First-principles data

[B3LYP] BaZnP2O7 (barium zinc diphosphate) in P-1: calculated Eg = 6.56 eV
[HISS] Tl2Te3 (dithallium tritelluride) in Cc, structure from r2SCAN with the rVV10 vdW correction: calculated Eg = 0.84 eV; vs lab value: Tl2Te3 (C2/c): band gap 0.68 eV
[PBE0] SrCu2O2 in I41/amd: calculated Eg = 3.91 eV; vs lab value: band gap 3.3 eV
[HSEsol] antiferroelectric orthorhombic sodium metaniobate in Pbcm: calculated Eg = 3.81 eV; vs lab value: band gap 3.4 eV (approximate typical value)
[revPBE+D3] ZrSe3 (zirconium triselenide) in P21/m: calculated Eg = 0.00 eV; vs lab value: optical gap 1.25 eV (ZrSe3 type)
[G0W0@PBE] SbTeI (antimony telluride iodide) in C2/m, structure from r2SCAN with the rVV10 vdW correction: calculated Eg = 1.27 eV; vs lab value: SbTeI (phase not stated): optical gap 1.28 eV (in the basal plane, light polarised E perpendicular to c)
[HSE] triclinic thallium antimony disulfide (remark: it relaxed far from the starting structure): calculated Eg = 2.08 eV; vs lab value: band gap 1.54 eV (300 K, indirect, electroabsorption)
[revPBE+D3] KAg11V4O16 in Pbca: calculated Eg = 0.80 eV